Se3TeW2, 2D sheet by PBE (remark: doubtful) → ionization energy 5.17 eV
2H-AlCuO2 (space group P63/mmc) by vdW-DF → theoretical smallest direct gap 2.477 eV
O6ScSn2Ta (space group P4/mmm) by PBE (remark: doubtful) → hole mass (harmonic mean over directions) 0.424 m_e
rock salt NTi (space group Fm-3m), uniaxially strained by +1.6% along [111], zero transverse strain by PET-OMAD-S (machine-learned potential) → energy relative to the unstrained cell 3.437 meV/atom, uniaxial stress, positive in tension 7.309 GPa
CdZnTe2 (space group Cm), +1.5% biaxial strain in the (001) plane by MACE-MPA-0+D3(BJ) (machine-learned potential) → energy relative to the unstrained cell 2.494 meV/atom, mean in-plane stress, positive in tension 0.826 GPa
beta-GaS (space group P6_3/mmc), (0001) in-plane biaxial strain of +0.8% by PET-OMat-S+D3(BJ) (machine-learned potential) → energy relative to the unstrained cell 1.200 meV/atom, mean in-plane stress, positive in tension 1.124 GPa
BeGeBi2 (space group P3m1) by PET-OMAD-S (machine-learned potential) → bulk modulus 45 GPa
HfO3Pb (space group P4mm) by optB88-vdW → theoretical smallest direct gap 2.625 eV; vs measured: HfO3Pb (perovskite, Pbam): band gap 3.4 eV (optical measurement)
Al2As2InP (space group Imm2), (010) in-plane biaxial strain of +2.4% by PBE → lattice constant a 4.207 Å, lattice constant b 12.11 Å, lattice constant c 5.944 Å, density 3.836 g/cm³, mean distance to the nearest neighbour 2.463 Å, shortest distance from P to its first shell of neighbours 2.391 Å
CGePb2 (space group P-4m2) by PBEsol → density 8.499 g/cm³, mean distance to the nearest neighbour 2.474 Å, lattice constant a 4.044 Å, lattice constant c 11.93 Å, mean distance from the Pb site to its first shell of neighbours 2.462 Å
BLiSe2 (space group P3m1) by LDA → formation energy -0.32 eV/atom
Hg4ZnSeTe4 (space group I-4) by rev-vdW-DF2 → theoretical band gap 0.00 eV
Cs2I6PbSn (space group P4/m), (001) in-plane biaxial strain of -1.2% by PET-OMat-S (machine-learned potential) → volume 48.9 Å³/atom
K2NbO6Ta (space group P4mm), (001) in-plane biaxial strain of -1% by r²SCAN → energy relative to the unstrained cell 3.764 meV/atom, mean in-plane stress, positive in tension -4.316 GPa
PbSi6C7 (space group I-4m2) by GFN1-xTB (tight binding) (remark: doubtful) → hole mass (harmonic mean over directions) 1.112 m_e
tetragonal O2Zr, under biaxial strain of +3.6% in the (001) plane, other dimensions fixed by PBEsol → energy relative to the unstrained cell 48.62 meV/atom, mean in-plane stress, positive in tension 18.43 GPa
F2H2SrZn (space group Cmmm) by PET-MAD-S 1.6+D3(BJ) (machine-learned potential) → lowest optical phonon at the zone centre (negative if imaginary) -910.4 cm⁻¹
PtSn4 (space group Ccce), +3% uniaxial strain along [001] by PET-MAD-S 1.6 (machine-learned potential) → volume 24.4 Å³/atom; vs measured: unstrained PtSn4 (Ccce): volume 23.39 Å³/atom (diffraction)
cubic CNb by LDA → formation energy -0.66 eV/atom; vs measured: formation enthalpy -140.6 kJ/mol (fcc, 298 K)
C15 Au2Na, (001) in-plane biaxial strain of -1% by PBE → lowest optical phonon at the zone centre (negative if imaginary) 54.49 cm⁻¹
rock-salt LiCl (space group Fm-3m), +3% biaxial strain in the (110) plane by PBE+D4 → energy relative to the unstrained cell 6.971 meV/atom, mean in-plane stress, positive in tension 2.130 GPa
Ga3In2PSb4 (space group R3m), (10-10) in-plane biaxial strain of -1% by PET-MAD-S 1.6 (machine-learned potential) → energy relative to the unstrained cell 1.796 meV/atom, mean in-plane stress, positive in tension -0.977 GPa
MgPbS2 (space group R3m), under 1.5 GPa by rev-vdW-DF2 → mean electron effective mass 0.53 m_e
BiGaPt2 (space group Pmmn), (001) in-plane biaxial strain of -2% by PBEsol → longest distance from Pt to its first shell of neighbours 2.959 Å, strain normal to the (001) plane 3.368 %
AlGaInN3 (space group P3m1) by SevenNet-l3i5 (machine-learned potential) → bulk modulus 153 GPa
Bi4GeTe7 (space group P-3m1) by HSE06 → theoretical band gap 0.91 eV; vs measured: band gap 0.22 eV (0 K, intrinsic conductivity against temperature)
Bi2FeO6Ti (space group C2/m) by LDA+U (remark: doubtful) → net magnetic moment 0.45 μB/atom
NbO5Ta (space group Pm), under biaxial strain of +3% in the (001) plane, other dimensions fixed by PBEsol → mean distance to the nearest neighbour 1.964 Å, shortest distance from Ta to its first shell of neighbours 1.955 Å, longest distance from Ta to its first shell of neighbours 2.148 Å
HfSi (space group Cmmm) by MS2 → density of states within about 0.2 eV of the Fermi level 0.449 states/eV per atom, mean Fermi velocity 5.148 10⁵ m/s
Nb3Co3Ge2Si (space group P-62m), -1% biaxial strain in the (10-10) plane by PBEsol → net magnetic moment 0.14 μB/atom
Ga5In2N7 (space group I-4m2) by SevenNet-0+D3(BJ) (machine-learned potential) → shear modulus (Hill average) 71.64 GPa, Young's modulus (Hill average) 187.7 GPa, elastic constant C11 284.6 GPa, elastic constant C12 66.24 GPa, elastic constant C13 138.3 GPa, elastic constant C33 229.1 GPa
CoN2Zr (space group R-3m) by PBE (remark: not the ground state; doubtful: it includes the strain energy of another functional's geometry) → formation energy -0.71 eV/atom